Computed values

TlYCl6 (space group P2_1/c) by HSE06 hybrid DFT → theoretical energy gap 2.60 eV
NiCu3Al4 (space group Im-3m) by r2SCAN meta-GGA → theoretical energy gap 0.00 eV
Fe5Co4Ge (space group Cmmm) by r2SCAN meta-GGA → theoretical energy gap 0.00 eV
Ba2WO5 (space group Pnma) by r2SCAN meta-GGA → theoretical energy gap 3.25 eV; vs experimental value: band gap 3.9 eV (powder, UV-vis diffuse reflectance)
BeSi2C2 (space group P3m1) by HSE06 hybrid DFT → theoretical energy gap 0.22 eV
Ca2BiI (space group R-3m), start: r²SCAN by GW (G0W0 from r2SCAN) → theoretical energy gap 1.98 eV
PbBi4Ge5O18 (space group Pm) by r2SCANh → theoretical energy gap 3.14 eV
gallium antimonate (GaSbO4) (space group I4_1md) by r2SCAN+rVV10 → theoretical energy gap 1.78 eV
Yb2Si5N8 (space group Pmn2_1) by r2SCAN meta-GGA → theoretical energy gap 0.50 eV
YRhTe (space group F-43m) by r2SCAN+rVV10 → theoretical energy gap 0.67 eV
Ge2TeI2 (space group R-3m) by HSE06+D3 → theoretical energy gap 1.52 eV
Mg2W3O8 (space group P6_3mc) by r2SCAN meta-GGA → theoretical energy gap 2.14 eV